DFT results

KPb2Cl5 (P21/c)
functional: PBE+D3
remark: it relaxed far from the starting structure
lattice parameter a: 8.837 Å
lattice parameter b: 7.911 Å
lattice parameter c: 12.524 Å
beta: 90.01 °

D022 VPt3
functional: BEEF-vdW
lattice parameter a: 3.908 Å
lattice parameter c: 7.982 Å
experiment: a = 3.86 Å (TiAl3 type (DO22))

ZnSb2O6 (P42/mnm, #136)
functional: SCAN
lattice parameter a: 4.681 Å
lattice parameter c: 9.295 Å
experiment: a = 4.66, c = 9.24 Å (tetragonal)

Rb2Cu2TiS4 (P42/mcm)
functional: LAK
lattice parameter a: 5.657 Å
lattice parameter c: 13.377 Å
experiment: a = 5.605, c = 13.154 Å (153 K, X-ray diffraction)

Zn3P2S8 (P-4n2)
functional: r2SCAN+D3
lattice parameter a: 7.742 Å
lattice parameter c: 9.072 Å
experiment: a = 7.823, c = 9.053 Å (diffraction)

1T-NiTe2 (P-3m1)
functional: revPBE
lattice parameter a: 3.914 Å
lattice parameter c: 5.444 Å
experiment: a = 3.855 Å (CdI2-type trigonal (1T), 300 K, powder XRD)

antifluorite Rb2O (Fm-3m, #225)
functional: rev-vdW-DF2
lattice parameter a: 6.748 Å
experiment: a = 6.71 Å (fluorite)

BeAl2O4 (Pnma)
functional: MS2
lattice parameter a: 9.395 Å
lattice parameter b: 5.468 Å
lattice parameter c: 4.418 Å
experiment: a = 9.404, b = 5.476, c = 4.427 Å (diffraction, on the paper's own axes)